| Formula | Symmetry | System | Functional | Remark | Highest zone-center phonon [cm⁻¹] | measured |
|---|---|---|---|---|---|---|
| TiF2Cl2 | P2/c, monoclinic | at 4.5 GPa | rVV10 | without LO-TO splitting | 581 | - |
| PdInNiSn2 | P3m1 | on the lattice of PdAuNiSn2 | HSE06 | without LO-TO splitting | 188 | - |
| MoP2 | C2/m, monoclinic | - | HSE06 | without LO-TO splitting | 511 | - |
| TaCo | Pm-3m, cubic | - | GGA-PBEsol | not the ground state; without LO-TO splitting | 178 | - |
| B19 TiPd | Pmma, orthorhombic | (100) biaxial strain, ε∥ = +2.4%, ε⊥ = 0 | BEEF-vdW | without LO-TO splitting | 210 | - |
| LaYCuZn | F-43m, cubic | at the lattice parameters of LaYAgZn | PET-OMat-S (machine-learned potential) | without LO-TO splitting | 119 | - |
| Ga4BiSb3 | I4mm, tetragonal | - | rVV10 | without LO-TO splitting | 173 | - |
| IrSi2 | Pnnm | - | HSE06 | without LO-TO splitting | 482 | - |
| ordered Ta0.5Nb0.5W | Imm2, orthorhombic | - | MACE-MPA-0 (machine-learned potential) | without LO-TO splitting | 230 | - |
| InGaAl2Sb4 | P-4m2, tetragonal | at 1 GPa | GGA-PBEsol | without LO-TO splitting | 330 | - |
| LaScPd2Ga2 | P-3m1, trigonal | - | MACE-MPA-0 (machine-learned potential) | without LO-TO splitting | 197 | - |
| Ga2Al3P3As2 | Imm2, orthorhombic | at 1 GPa | GGA-PBEsol | without LO-TO splitting | 434 | - |
| CaAg2SiS4 | I222, orthorhombic | - | r²SCAN | without LO-TO splitting | 509 | - |
| LaCoAl5 | P4/mmm, tetragonal | - | HSE06 | without LO-TO splitting | 387 | - |
| AuSb | Cmcm | - | BEEF-vdW | without LO-TO splitting | 142 | - |
| TiCrNiAl | F-43m, cubic | uniaxial strain ε = +1.2% along [001] | GGA-PBEsol | without LO-TO splitting | 334 | - |
| Si3C | P-3m1 | - | LDA | without LO-TO splitting | 740 | - |
| Ba2TiMnO6 | Fm-3m, cubic | - | HSE06 | not the ground state; without LO-TO splitting | 734 | - |
| NaO3 | Imm2, orthorhombic | - | r²SCAN | without LO-TO splitting | 1095 | - |
| In4Al2P3Sb3 | P3m1, trigonal | - | GGA-PBEsol | without LO-TO splitting | 420 | - |
| TaW2Mo5 | I4/mmm, tetragonal | - | r²SCAN | without LO-TO splitting | 262 | - |
| ST12 Ge | - | (001) plane strained biaxially by +1.5% | GGA-PBEsol | without LO-TO splitting | 274 | unstrained Ge (Fd-3m): highest zone-centre phonon = 301 cm⁻¹ (Raman spectroscopy) |
| HfSnS4 | P3m1 | - | HSE06+D3 | without LO-TO splitting | 369 | - |
| PdAg2Sn4 | R-3m, rhombohedral | at the lattice parameters of PdCu2Sn4 | SevenNet-0 (machine-learned potential) | without LO-TO splitting | 208 | - |